First-principles data

crystal & symmetry & case & functional & remark & result & experimental value \\
\hline
PbSc2Se4 & Pnma & - & r2SCAN+rVV10 & - & mass density 5.96 g/cm^3; decomposition energy ΔE_d (compound minus competing phases) 5 meV atom⁻¹; crystal binding energy relative to isolated atoms 4.77 eV/atom & PbSc2Se4 (orthorhombic): density = 5.9808 g/cm³ (calculated from lattice parameters, X-ray diffraction) \\
TiSnO4 & P-42_1m & - & r2SCAN+U & - & mass density 5.66 g/cm^3; decomposition energy ΔE_d (compound minus competing phases) 37 meV atom⁻¹ & - \\
CaCd7Zn8Se8S8 & P1 & - & G0W0 with spin-orbit coupling & - & calculated bandgap energy 1.91 eV & - \\
RbFe2P2 & I4/mmm & interstitial Na atom (Na_i) & DFT-r2SCAN & may include the filling of a band & binding energy of an extra sodium atom to the host lattice -0.99 eV; voltage for inserting one sodium atom -0.99 V & - \\
orthorhombic perovskite NdLuO3 & - & - & DFT-HSE06 & - & mass density 8.54 g/cm^3; decomposition energy ΔE_d (compound minus competing phases) 30 meV atom⁻¹ & - \\
NdZn11 & I4_1/amd & - & DFT-r2SCAN & - & mass density 7.71 g/cm^3; decomposition energy ΔE_d (compound minus competing phases) -5 meV atom⁻¹; total density of states (TDOS) at E_F 0.22 per eV per atom & - \\
MnFeB2 & Amm2 & - & DFT-r2SCAN & - & magnetization M 1.10 Bohr magnetons per atom & MnFeB2 (alloy, Pnma): saturation moment per atom = 0.6816 μB (magnetometry) \\
Ba3H5I & P-6m2 & - & r2SCAN+rVV10 & - & shear modulus of elasticity 19 GPa; Young's modulus E 48 GPa & - \\
NbAu3 & Pmmn & - & DFT-r2SCAN & - & incompressibility 182 GPa & - \\
sodium cyanate & R3m & (11-26) surface & DFT-r2SCAN & - & specific surface energy 0.38 J/m² & - \\
Cd5TeS4 & I-4m2 & - & r2SCAN+rVV10 & - & calculated E_g (direct) 0.94 eV & CdS0.8Te0.2 (alloy, wurtzite, P63mc): optical gap = 2.0 eV (film, direct allowed transition, optical transmission) \\
Li2AcCu9 & R-3m & (02-21) surface, slab: large & DFT-r2SCAN & - & E_ad of H using r²SCAN -0.65 eV; E_ad of S using r²SCAN -2.82 eV; r²SCAN adsorption energy difference ΔE_H* − ΔE_S* 2.17 eV & - \\